Simulation summary

formula  space group  case  method  calculated band gap [eV]  experimental value
Li₂BaSiTe₄  I4̄2m, no. 121  (100) surface plane, 7.5 Å thick  r²SCAN  2.02  -
BeZn₂Te₂Se  Cm, no. 8  -  HSE  2.28  -
Zr₂TiIr₂In₃  Amm2, no. 38  (010) surface plane, 12.9 Å thick  HSE  0.00  -
Ra₄Mg₄Sb₃PH₄  P3m1, no. 156  -  HSE  2.25  -
BeZnS₂  Pmn2₁, no. 31  (100) surface plane, 10.8 Å thick  HSE  4.15  -
caesium hexafluorobromate (CsBrF₆)  R3̄m, no. 166  (112̄0) surface plane, 11.5 Å thick  PBEsol+D3  3.57  -
PtAgHg₃Cu₃  Pmmm, no. 47  -  HSE  0.00  -
NbVO5  P4/nmm  (100) surface, 10.2 Å film  PBEsol+U  2.03  -
Bi₆Se₄S₂Te₃  P1̄, no. 2  -  HSE06+D3  1.54  -
KAsF6  C2/m  (010) surface, 7.7 Å film  HISS  9.73  -
double perovskite strontium yttrium tantalate  -  (010) surface plane, 5.9 Å thick  HISS+SOC  5.00  bulk Sr2YTaO6 (P21/c): band gap = 4.7 eV (powder, diffuse reflectance)
PtAg₂  P3̄m1, no. 164  (101̄1) surface plane, 6.9 Å thick  r²SCAN  0.00  -
ordered LiBr₀.₅I₀.₅  Cm, no. 8  (010) surface plane, 8.6 Å thick  HSE  5.55  -
LuMnRuSi₂  I4̄m2, no. 119  -  r²SCAN  0.00  -
Cu₂ZrSSeTe  C2/m, no. 12  (001) surface plane, 14.0 Å thick  HSEsol  0.96  -
TaRuSi  P2₁/m, no. 11  (010) surface plane, 5.6 Å thick  r²SCAN  0.00  bulk TaRuSi (Ima2): band gap = 0 eV (a metal, no gap)
NiNb2S6  C2/m  sheet, 1 layer  r²SCAN+rVV10  0.00  -
ZnAl₃  C2/m, no. 12  (010) surface plane, 8.4 Å thick  HSE  0.00  -
BiAlO₃  -  thin film exposing the (100) face, thickness ≈ 8 Å, indices referred to the ordered cell, Sc substituted for the outermost Bi  r²SCAN  3.10  -
MnFe5Al6  Cmmm  (010) surface, 18.2 Å film  GGA-PBEsol  0.00  -
Sc₆Se₂TeS₃  C2, no. 5  -  HSE  0.00  -
LiCu₂TaSe₄  P4̄2m, no. 111  -  GW (G0W0 from r²SCAN)  2.52  -
NbW₂S₅Te  Cm, no. 8  free-standing 2D crystal, 2 monolayers  HSE06+D3(BJ)  0.00  -
BaAg₅Zn₂  Immm, no. 71  (100) surface plane, 10.4 Å thick  N12  0.00  -
RbCuO₂  Cmcm, no. 63  (100) surface plane, 7.3 Å thick  HISS  3.11  -
TaW4Mo5  P4/mmm  -  LDA  0.00  -
Pd₂B  Pnnm, no. 58  -  GGA-PBEsol  0.00  -
ScCoGe  -  thin film exposing the (101̄0) face, ~11 Å thick, indexed on the ordered crystal's axes  HSE  0.00  -
AgInSeSO8  Cm  -  PBEsol+D3  1.37  -
C40 tantalum disilicide  P6₄22, no. 181  -  LDA  0.00  band gap = 0 eV (a metal, no gap)
AgAu₃Hg₄SeS₃  P1, no. 1  -  SOGGA  0.37  -
Y3CuZn2  P4/mmm  (101) surface, 6.6 Å film  HSE  0.00  -